Simulation summary

HgGa2Te2 (P-3m1); r2SCAN+rVV10; volumetric mass density 6.27 g cm⁻³; E_hull (compound itself excluded from the hull) 99 meV/atom; E_coh 2.60 eV atom⁻¹
Ba2SnSbO6 (R3m, #160), (10-17)-oriented surface; r2SCAN+rVV10; surface formation energy 0.9 J/m^2
Cs5Co9ZnAs10 (I-4, #82); r²SCAN; volumetric mass density 5.90 g cm⁻³; E_hull (compound itself excluded from the hull) 33 meV/atom; E_coh 3.40 eV atom⁻¹; electronic DOS g(E_F) 0.48 per eV per atom
LiAlSe2 (P-4m2, #115); TASK; theoretical difference between the minimum direct gap and the fundamental gap with the TASK functional 0.08 eV
Sn2TeBr2 (R-3m, #166); r2SCAN+rVV10; volumetric mass density 5.27 g cm⁻³; E_hull (compound itself excluded from the hull) 53 meV/atom; E_coh 3.04 eV atom⁻¹
Ti4SiC3 (R-3m, #166); r²SCAN; E_form -0.9 eV atom⁻¹
ScHfIrPtSb2 (R3m, #160); r2SCAN+rVV10; volumetric mass density 11.32 g cm⁻³; E_hull (compound itself excluded from the hull) 7 meV/atom; E_coh 6.19 eV atom⁻¹
GaAlP2 (P3m1); r²SCAN; shear modulus G 53 GPa; tensile modulus 133 GPa
BP (P63mc, #186); r2SCAN+rVV10; volumetric mass density 2.99 g cm⁻³; E_hull (compound itself excluded from the hull) -303 meV/atom; E_coh 5.42 eV atom⁻¹ [experiment: BP (F-43m): cohesive energy 5.14 eV per atom (with the zero-point energy taken out); BP (sphalerite, F-43m): density 2.9 g/cm³ (low-temperature form)]
Gd3RuO7 (Cmc21, #36); r²SCAN (remark: the magnetic order is undecided); max. atomic moment 6.87 μB; net magnetization 0.56 T; min(E_non-FM) − E_FM -12 meV per magnetic atom
Ge6W8Mo3As6Te5Se2S15 (P3, #143); r2SCAN+rVV10; volume 22 Å3/atom
MgZn4InGaO8 (R3m, #160); HSE06; theoretical E_g 2.6 eV
Li (Im-3m, #229); r²SCAN; volumetric mass density 0.55 g cm⁻³; E_coh 1.58 eV atom⁻¹; electronic DOS g(E_F) 0.433 per eV per atom [experiment: density 0.53 g/cm³ (bcc, 293 K), cohesive energy 1.67 eV per atom (sublimation energy)]
Sc2SnTe (R-3m), (10-14) surface; r2SCAN+rVV10; electron work function 4.1 eV
Li3(O2)F (R-3c, #167); rev-vdW-DF2; magnetic moment 0.0 Bohr magnetons per atom
β-Li2BeSiO4; r²SCAN; bulk modulus B_0 116 GPa
Cs2S2O5 (P21/m, #11); r2SCAN+rVV10; highest Γ-point phonon frequency without LO–TO splitting 1170 cm⁻¹; phonon frequency ω of the strongest Raman-active mode with 120 < ω < 400 cm⁻¹ 226 cm⁻¹; Raman efficiency of the most intense line between 120 and 400 cm⁻¹ 171.5 10⁻⁹ per cm and steradian; area of the dominant Raman band in the 120–400 cm⁻¹ window normalised to the whole-spectrum area 28 %; total Raman efficiency S_tot in the 120–400 cm⁻¹ window without LO lines 295.9 10⁻⁹ per cm and steradian
Li2Ti4O9 (P-3c1); HSE06; theoretical minimum direct band gap 4.24 eV; volumetric mass density 3.88 g cm⁻³
Mg2CdSb6 (I4122, #98), carriers: holes, per-atom: 0.1; r²SCAN; superconducting critical temperature T_c at a hole concentration of 0.1 per atom in r2SCAN 6.9 K; superconducting critical temperature T_c at a hole doping of 0.1 per atom (anisotropic theory, r2SCAN) 7.1 K; r2SCAN electron-phonon coupling constant λ at a doping of 0.1 holes per atom 1.16; logarithmic average frequency of the Eliashberg function α²F(ω) from r2SCAN with 0.1 doped holes per atom 6.8 meV
Mg6ZnVO8 (P4/mmm); HSE06; phonon MFP at 50% of cumulative κ_L at 300 K from the HSE06 Boltzmann transport equation 143.2 nm; relative contribution of four-phonon processes to the scattering of heat-carrying modes at 300 K, from the Boltzmann transport equation with HSE06 6.0 %
ZrNb5C5 (C2/m, #12); r²SCAN; E_form -0.7 eV atom⁻¹
MgHf2N3 (C2/m); PBEsol; intrinsic resistivity at 300 K 21 micro-ohm cm
Na4Li8Sn3Bi (Pm-3m, #221); r²SCAN; E_form -0.4 eV atom⁻¹
Ca2Hg2Ti3GeO12 (P21/c); r2SCANh; E_form -2.6 eV atom⁻¹